Computed values

Compound	Space group	Case	Functional	Remark	Result	experiment
PbCdS2	Cm	-0.75% uniaxial strain along [001]	DFT-PBE	-	longest distance from Pb to its first shell of neighbours 3.016 Å; mean transverse strain 0.258 %	-
MnCoPd3Cu3	P-4m2	-	SevenNet-l3i5 (machine-learned potential)	-	elastic constant C44 57.35 GPa; Poisson's ratio (Hill average) 0.360; longitudinal speed of sound in a polycrystal 4.622 km/s; transverse speed of sound in a polycrystal 2.159 km/s; elastic Debye temperature 304.1 K	-
Ga3InSe3S	P3m1, No. 156	external pressure of 2 GPa	PBE+D3(BJ)	-	hole mass (harmonic mean over directions) 0.217 m_e	-
NiIrGe	P63/mmc, No. 194	-	DFT-PBE	doubtful: it includes the strain energy of another functional's geometry	formation energy -0.15 eV/atom	-
CoCs3Ge2O7	C2/c, No. 15	-	PBE+U	-	largest spin moment on one atom 3.020 μB	-
Cr3Ge2	P-6m2, No. 187	-	DFT (r2SCAN)	-	lowest optical phonon at the zone centre (negative if imaginary) 113.0 cm⁻¹	-
niobium diarsenide (NbAs2)	Pa-3, No. 205	-	DFT-PBEsol	-	volume 20.8 Å³/atom	NbAs2 (C2/m): volume = 18.01 Å³/atom (295 K, diffraction)
NiPtCu2	P3m1, No. 156	-	PW91	-	net magnetic moment 0.13 μB/atom	-
HfTiSe4	P-3m1, No. 164	-	rev-vdW-DF2	-	density 6.492 g/cm³; mean distance to the nearest neighbour 2.618 Å; lattice constant a 3.636 Å; lattice constant c 12.12 Å; mean distance from the Hf site to its 6 nearest neighbours 2.655 Å	-
α-molybdenum monoboride	-	-	DFT (r2SCAN)	-	density of states within about 0.2 eV of the Fermi level 0.316 states/eV per atom	-
Cd3SSeTe	P3m1, No. 156	+3% equibiaxial strain in (0001)	Stillinger-Weber (force field)	without LO-TO splitting	highest zone-center phonon frequency 335 cm-1	-
FeTi	Pm-3m, No. 221	-	PET-OMat-S (machine-learned potential)	-	volume 12.9 Å³/atom	volume = 13.18 Å³/atom (diffraction)
YBiSc2In2N6	C2	at 2 GPa	HSE03	-	theoretical band gap 1.98 eV	-
BiSrRb	Imm2, No. 44	-	PET-MAD-S 1.6 (machine-learned potential)	-	shear modulus (Hill average) 9.93 GPa; Young's modulus (Hill average) 25.13 GPa; Poisson's ratio (Hill average) 0.266; longitudinal speed of sound in a polycrystal 2.523 km/s; transverse speed of sound in a polycrystal 1.426 km/s; elastic Debye temperature 134.4 K	-
Ca5ZnO6	P-6m2	+1.5% biaxial strain in the (0001) plane	HSE06@PBE	-	theoretical band gap 3.70 eV	-
Co4MoTa	F-43m, No. 216	-	DFT-PBE	-	density 11.51 g/cm³; mean distance to the nearest neighbour 2.488 Å; lattice constant a 6.664 Å; mean distance from the Mo site to its 16 nearest neighbours 2.793 Å	-
PdPtSe3S	P21, No. 4	+1.5% uniaxial deformation along [010]	rev-vdW-DF2	-	energy relative to the unstrained cell 1.829 meV/atom; uniaxial stress, positive in tension 1.817 GPa	-
calcium stannate (CaSnO3)	R3m, No. 160	-	MACE-MPA-0+D3(BJ) (machine-learned potential)	-	volume 13.5 Å³/atom	CaSnO3 (Pm-3m): volume = 10.97 Å³/atom (diffraction)
MoWS2Te2	-	2D sheet	PET-OMat-S (machine-learned potential)	-	formation energy -0.46 eV/atom	-
Ga3AsSb2	Imm2, No. 44	shear strain of +1.8% between the [010] and [001] directions	DFT-PBEsol	-	energy relative to the unstrained cell 1.146 meV/atom; shear stress 0.762 GPa	-
GaInPSb	Pmm2, No. 25	-	DFT-PBE	-	bulk modulus 50 GPa	-
tin disulfide (SnS2)	-	2D sheet, isotropic in-plane strain of +1.5%	HSE06@PBE	-	theoretical band gap 2.37 eV	-
antimony (Sb)	Pm-3m, No. 221	external pressure of 0.5 GPa	MACE-MPA-0 (machine-learned potential)	-	volume 29.6 Å³/atom	Sb (Pm-3m) at ambient pressure: volume = 31.55 Å³/atom (diffraction)
Ti2NiMgO6	R3, No. 146	external pressure of 5 GPa	vdW-DF-C09	-	net magnetic moment 0.20 μB/atom	-